Benchmark for orthorhombic CsPbBr3 (Pnma)

Volume. Experiment gives 39.83 Å³/atom (diffraction) and 39.66 Å³/atom (293 K, diffraction). Calculations give 37.86 Å³/atom with r2SCAN-L, 36.22 Å³/atom with PBEsol+D3, 40.78 Å³/atom with revPBE+D3, 40.43 Å³/atom with PBE, 41.14 Å³/atom with PBE0, 38.48 Å³/atom with r2SCAN, 39.26 Å³/atom with vdW-DF-cx, 44.5 Å³/atom with revPBE, 36.71 Å³/atom with PBEsol, 40.51 Å³/atom with PET-OMat-S (machine-learned potential), 34.21 Å³/atom with LDA, 39.59 Å³/atom with HSE06, 39.93 Å³/atom with r2SCAN+D4 and 38.53 Å³/atom with HISS.

Static dielectric constant. Experiment gives 20.5 (MHz dielectric measurement). Calculations give 16.6 with r2SCAN+rVV10, 17.6 with HSE06+D3, 21 with HSEsol, 28 with PBE, 75.6 with BLYP, 19.3 with r2SCAN+D4, 21.3 with r2SCAN, 18.4 with r2SCAN+D3, 25.4 with r2SCAN0, 31 with HSE06, 31.7 with PBE0, 23.2 with r2SCANh, 19.5 with revPBE+D3 and 18.7 with PBEsol.